DFT results

Within GGA-PBE, Ge2HfO8Zr in P2 (-1% isotropic strain within the (100) plane) is found to have a volume per atom of 13 A^3/atom.
Within r²SCAN, C3Ge4Si in P3m1 (remark: doubtful: it includes the strain energy of another functional's geometry) is found to have a heat of formation of 0.4 eV atom⁻¹.
W6RhPt in P4/mmm (-1% biaxial strain in the (001) plane) was studied in LDA, where its electronic DOS in a window of about ±0.2 eV centered on the Fermi energy equals 0.874 states/eV per atom.
InAl2P3 in P3m1 (at 2 GPa) was studied in GW (G0W0@LDA), where its calculated smallest direct gap equals 2.474 eV.
ZrTi4N5 in I4/m (+1.2% uniaxial strain along [100]) was studied in GGA-PBE, where its volume per atom equals 10 A^3/atom.
Within LAK, KPbCl3 in Pm-3m is found to have a compression modulus of 24 GPa.
Within SevenNet-l3i5 (machine-learned potential), HfNbO6Pb2 in I4/m is found to have a volume per atom of 14 A^3/atom.
PbZnSSe in R3m was studied in PET-OMAD-S (machine-learned potential), where its heat of formation equals -0.5 eV atom⁻¹.
CdSiCS in P3m1 (-1.5% uniaxial strain along [0001], other dimensions held) was studied in r²SCAN, where its calculated band gap equals 1.1 eV.
CuKN2V in P-4m2 was studied in GGA-PBE, where its net magnetic moment μ equals 0.2 Bohr magnetons per atom.
When ZrO2 (monoclinic, P21/c) is measured, the highest zone-centre phonon is 757 cm⁻¹ (highest Raman-active mode, Raman spectroscopy). Within RPBE, polar orthorhombic zirconium dioxide (remark: without LO-TO splitting) is found to have a maximum zone-center phonon frequency (no LO-TO splitting) of 689 cm-1.
Within GGA-PBEsol, Ti2W5 in Fmmm (uniaxially strained by +1% along [100]) is found to have an electronic DOS in a window of about ±0.2 eV centered on the Fermi energy of 0.845 states/eV per atom, an energy difference ΔE with respect to the unstrained lattice of 1.423 meV atom⁻¹ and a stress along the uniaxial loading direction (positive for tension) of 3.003 GPa.
In2GeSiO7 in Cm was studied in HSE06@PBE, where its calculated band gap equals 3.9 eV.
cubic perovskite barium plumbate was studied in r²SCAN (remark: doubtful), where its electronic DOS in a window of about ±0.2 eV centered on the Fermi energy equals 0.100 states/eV per atom.
When BN (F-43m) is measured, the Poisson's ratio is 0.121 (cubic, 298 K, isotropic aggregate average from single-crystal elastic constants), the Knoop hardness is 4500 kgf/mm² (cubic), the longitudinal speed of sound is 16420 m/s (zinc blende, average calculated from measured elastic moduli), the transverse speed of sound is 10780 m/s (zinc blende, average calculated from measured elastic moduli) and the Debye temperature is 1860 K (calorimetric, T→0 limit from published cryogenic heat capacities). cubic boron nitride was studied in GGA-PBE, where its ν_VRH equals 0.119, its empirical-model Hv equals 57.75 GPa, its aggregate compressional wave velocity V_P equals 15.97 km/s, its speed of sound (shear waves, polycrystal) equals 10.50 km/s and its elastic Debye temperature θ_D equals 1891 K.
Within GGA-PBEsol, Cu3Au-type Ag3Au (constrained to the Ag3In lattice) (remark: doubtful) is found to have a ⟨v_F⟩ of 10.49 10⁵ m/s.
In the lab, unstrained Li2S (Fm-3m) shows a volume of 15.62 Å³/atom (diffraction). antifluorite lithium sulphide (+1.2% isotropic strain within the (110) plane) was studied in SevenNet-l3i5 (machine-learned potential), where its volume per atom equals 16 A^3/atom.
Within r²SCAN, PtNi3Ge2Si2 in Pm is found to have an electronic DOS in a window of about ±0.4 eV centered on the Fermi energy of 0.291 states/eV per atom.
Ge4SSe2Te in Pm (uniaxially strained by -0.75% along [010]) was studied in LDA (remark: doubtful: the k-points may have missed a band edge, or a crossing of bands), where its electron effective mass equals 0.25 m_0.
When As2In5P3 (alloy, F-43m) is measured, the band gap is 0.93 eV (film, 4 K, photoluminescence). As2In5P3 in R3m (at 6 GPa) was studied in GGA-PBEsol, where its calculated band gap equals 0.5 eV.
Fe2Pt3Ni3 in Pmm2 was studied in PET-OMat-S (machine-learned potential), where its compression modulus equals 144 GPa.
In experiments on SrHfO3 (Pnma), the band gap is 6.1 eV (film, spectroscopic ellipsometry). Within HSE06@PBE, cubic strontium hafnate is found to have a calculated smallest direct gap of 5.876 eV.
Nb7Zr in P2/m (-0.75% isotropic strain within the (100) plane) was studied in GGA-PBEsol (remark: doubtful), where its energy difference ΔE with respect to the unstrained lattice equals 0.782 meV atom⁻¹.
MoNbSe8W2 in Pmm2 (uniaxially strained by +1.5% along [001]) was studied in PBE+D3(BJ) (remark: doubtful), where its electronic DOS in a window of about ±0.4 eV centered on the Fermi energy equals 0.264 states/eV per atom.